{"compound": "SnO", "system": "ultrathin sheet, -3% uniaxial strain along the shortest lattice vector", "method": "HSE06@PBE", "electron affinity [eV]": 2.20}
{"compound": "LiPbAlBi2", "space_group": "Pmmm, orthorhombic", "system": "under biaxial strain of +3.6% in the (001) plane, other dimensions fixed", "method": "DFT-LDA", "remark": "doubtful: the k-mesh, or the interpolation on it, may be too coarse", "average DOS within approximately ±0.2 eV of the Fermi level [states/eV per atom]": 0.570}
{"compound": "AgCu4NiSn2", "space_group": "Pm, monoclinic", "method": "GGA-PBEsol", "V/N [Å³ per atom]": 14.3}
{"compound": "CoPd", "space_group": "R-3m, rhombohedral", "system": "uniaxial strain ∥ [0001]: -1.5%, transverse dimensions constant", "method": "MACE-MPA-0 (machine-learned potential)", "strain energy Es [meV/atom]": 3.462, "uniaxial stress σ (positive in tension) [GPa]": -5.600}
{"compound": "GaAlN2", "space_group": "P3m1, trigonal", "method": "PET-OMat-S (machine-learned potential)", "V/N [Å³ per atom]": 11.2}
{"compound": "WMo3", "space_group": "Immm, orthorhombic", "method": "SevenNet-l3i5 (machine-learned potential)", "enthalpy of formation [eV atom⁻¹]": -0.03}
{"compound": "CuZr", "space_group": "Pm-3m, cubic", "system": "ε_biax = -2% in the (111) plane", "method": "GGA-PBE", "avg. Fermi velocity vF [10⁵ m/s]": 3.038}
{"compound": "Ge4Si", "space_group": "I-4m2, tetragonal", "measured": "Si0.2Ge0.8 (hexagonal (lonsdaleite, 2H) random alloy, P63/mmc): band gap 0.57 eV (nanostructure, 4 K, photoluminescence)", "method": "GGA-PBEsol", "theoretical direct band gap [eV]": 0.191}